First-principles data

Crystal	Symmetry	System	Theory	Remark	Highest zone-center phonon frequency [cm-1]	experiment
RuAs$_{4}$	P2$_{1}$/c	-	PBE	without LO-TO splitting	275	-
rock-salt BaTe	Fm-3m	-	PBEsol	without LO-TO splitting	95	-
WMo	Cmmm	under biaxial strain of +1.5% in the (010) plane	PET-OMAD-S (machine-learned potential)	without LO-TO splitting	230	-
ZrNb$_{2}$CN$_{2}$	Immm	-	MACE-MPA-0 (machine-learned potential)	without LO-TO splitting	536	-
titanium orthosilicate (TiSiO$_{4}$)	C2	-	PBEsol	without LO-TO splitting	1167	-
SiGe$_{7}$	P-43m	under biaxial strain of +1% in the (110) plane	MACE-MPA-0 (machine-learned potential)	without LO-TO splitting	335	-
MoS2	-	sheet, +2.4% biaxial strain in its plane	LDA	without LO-TO splitting	467	-
AgCoAl	I4mm	-	PBE	without LO-TO splitting	313	-
Li$_{4}$PtPdF$_{12}$	R-3m	-	PET-MAD-S 1.6 (machine-learned potential)	without LO-TO splitting	670	-
cubic strontium titanate	Pm-3m	[001] axis strained uniaxially by +1%	PBE	without LO-TO splitting	510	unstrained SrTiO3 (cubic perovskite, Pm-3m): highest zone-centre phonon 546 cm⁻¹ (earlier experimental reports)
ZrGeTe	P4/nmm	-	MACE-MPA-0 (machine-learned potential)	doubtful: it relaxed to a cell whose proportions differ from the given one's by over 8%; without LO-TO splitting	203	-
B2 ruthenium aluminide	Pm-3m	[110] axis strained uniaxially by -1.2%	PET-MAD-S 1.6 (machine-learned potential)	without LO-TO splitting	334	-
Fe2Co2Ni	R3m	-	MACE-MPA-0 (machine-learned potential)	without LO-TO splitting	243	-
InGa2AsSb2	I-4m2	-	PBEsol	without LO-TO splitting	229	-
alpha-germanium telluride	R3m	under an applied pressure of 3 GPa	r²SCAN	without LO-TO splitting	144	GeTe (rhombohedral, R3m) at ambient pressure: highest zone-centre phonon 140 cm⁻¹ (A1 mode, Raman)
silicon-II	-	-	PBEsol	without LO-TO splitting	328	Si (diamond, Fd-3m): highest zone-centre phonon 520.2 cm⁻¹ (single crystal, 298 K, Raman scattering)